First-principles data

Within HSE06 hybrid DFT, Al$_{2}$O$_{3}$ (P6$_{1}$, hexagonal) is found to have a calculated min. direct gap of 6.35 eV. Measurements on Al2O3 (α, R-3c) find a band gap of 8.7 eV (single crystal). TeO2 (C2/c) was studied in r2SCAN+rVV10, where its calculated min. direct gap equals 3.98 eV. In experiments on TeO2 (alpha-TeO2 (paratellurite), P41212), the smallest direct gap is 3.79 eV (powder, diffuse reflectance spectroscopy). Within HSE06 hybrid DFT, Cs$_{2}$KMgInSn$_{3}$ (P2$_{1}$2$_{1}$2$_{1}$, orthorhombic) is found to have a calculated min. direct gap of 1.22 eV and a calculated band-gap energy (incl. SOC) of 1.22 eV. NiFe$_{2}$Cl$_{6}$ (C2/c, monoclinic) was studied in r2SCAN+U+rVV10, where its calculated min. direct gap equals 2.26 eV. Within r2SCANh, PdTi$_{2}$O$_{6}$ (Cmmm, orthorhombic) is found to have a calculated min. direct gap of 1.15 eV, a calculated band-gap energy (incl. SOC) of 1.16 eV, a density ρ of 5.31 g/cc and an energy relative to competing phases of 29 meV atom⁻¹. La$_{2}$Tc$_{3}$O$_{9}$ (Imma, orthorhombic) was studied in HSE06 hybrid DFT, where its calculated min. direct gap equals 2.18 eV, its density ρ equals 6.51 g/cc and its energy relative to competing phases equals 52 meV atom⁻¹. CaMg$_{2}$N$_{2}$ (P$\bar{3}$m1, trigonal) was studied in HSE06 hybrid DFT, where its calculated min. direct gap equals 3.25 eV. In experiments on it, the band gap is 3.2 eV (trigonal P-3m1, powder, 300 K, diffuse reflectance). Within HSE06 hybrid DFT, B$_{3}$C$_{2}$N$_{3}$ (R$\bar{3}$c, rhombohedral) is found to have a calculated min. direct gap of 2.60 eV. AlGeSe (P6$_{3}$mc, hexagonal) was studied in HSE06 hybrid DFT, where its calculated min. direct gap equals 1.42 eV and its calculated band-gap energy (incl. SOC) equals 1.06 eV. Within r2SCAN+rVV10, UReO6 (P21/m) is found to have a calculated min. direct gap of 1.26 eV. Within HSE06 hybrid DFT, NaIO$_{3}$ (R3c, rhombohedral) is found to have a calculated min. direct gap of 3.96 eV. Within DFT (PBEsol), LiSi2B (P42/nmc) is found to have a calculated min. direct gap of 1.16 eV. Nb$_{2}$SiO$_{7}$ (P4$_{2}$/mcm, tetragonal) was studied in r2SCAN+rVV10, where its calculated min. direct gap equals 3.72 eV. NiAu$_{2}$ZrO$_{4}$ (P$\bar{1}$, triclinic) was studied in r2SCAN+U, where its calculated min. direct gap equals 1.97 eV. Within r2SCAN meta-GGA, Sr5GeAs2 (Pnma) is found to have a calculated min. direct gap of 0.33 eV. Li2Mn3SiO6 (P31m) was studied in r2SCAN+U, where its calculated min. direct gap equals 2.09 eV. Within r2SCAN+rVV10, Hf(CO$_{3}$)$_{2}$ (P2$_{1}$/c, monoclinic) is found to have a calculated min. direct gap of 4.35 eV. NaFeAlH6 (F-43m) was studied in HSE06 hybrid DFT, where its calculated min. direct gap equals 3.03 eV. InPaO$_{4}$ (P2$_{1}$2$_{1}$2, orthorhombic) was studied in HSE06 hybrid DFT, where its calculated min. direct gap equals 4.63 eV. Lu$_{3}$CuO$_{5}$ (Pm, monoclinic) was studied in r2SCAN meta-GGA, where its calculated min. direct gap equals 2.54 eV. Within r2SCAN+rVV10, SiAs$_{2}$Se$_{7}$ (P1, triclinic) is found to have a calculated min. direct gap of 1.67 eV. CuRhS$_{2}$ (P3m1, trigonal) was studied in HSE06 hybrid DFT, where its calculated min. direct gap equals 1.71 eV. Cs$_{2}$CoBr$_{4}$ (Pnma, orthorhombic) was studied in HSE06 hybrid DFT, where its calculated min. direct gap equals 4.24 eV. Within r2SCAN+rVV10, CuTaF$_{8}$ (P$\bar{1}$, triclinic) is found to have a calculated min. direct gap of 1.95 eV. tavorite V(PO$_{4}$)F was studied in HSE06 hybrid DFT, where its calculated min. direct gap equals 2.87 eV, its density ρ equals 3.33 g/cc and its energy relative to competing phases equals 6 meV atom⁻¹. GeTc$_{2}$O$_{6}$ (P4$_{2}$/mnm, tetragonal) was studied in HSE06 hybrid DFT, where its calculated min. direct gap equals 2.49 eV, its density ρ equals 6.47 g/cc and its energy relative to competing phases equals 9 meV atom⁻¹. Within r2SCAN meta-GGA, AlHfBO$_{5}$ (P4/nmm, tetragonal) is found to have a calculated min. direct gap of 5.48 eV. Y$_{2}$Cr$_{3}$S$_{12}$ (P$\bar{1}$, triclinic) was studied in HSE06 hybrid DFT, where its calculated min. direct gap equals 0.98 eV, its density ρ equals 3.39 g/cc and its energy relative to competing phases equals 153 meV atom⁻¹. Within HSE06 hybrid DFT, NiAs-type MnSe is found to have a calculated min. direct gap of 2.70 eV, a density ρ of 5.50 g/cc and an energy relative to competing phases of 22 meV atom⁻¹. When MnSe (F-43m) is measured, the band gap is 3.4 eV (film). When MnSe (Fm-3m) is measured, the density is 5.45 g/cm³. Zn$_{2}$SiO$_{4}$ (Fd$\bar{3}$m, cubic) was studied in HSE06 hybrid DFT, where its calculated min. direct gap equals 4.58 eV. When Zn2SiO4 (willemite, R-3) is measured, the band gap is 5.4 eV. Within HSE06 hybrid DFT, Li$_{4}$Mn(PO$_{4}$)P (P$\bar{4}$2$_{1}$m, tetragonal) is found to have a calculated min. direct gap of 2.91 eV, a density ρ of 2.65 g/cc and an energy relative to competing phases of 29 meV atom⁻¹. Within HSE06 hybrid DFT, CaV$_{3}$O$_{8}$ (C2/m, monoclinic) is found to have a calculated min. direct gap of 2.65 eV, a density ρ of 3.31 g/cc and an energy relative to competing phases of 18 meV atom⁻¹.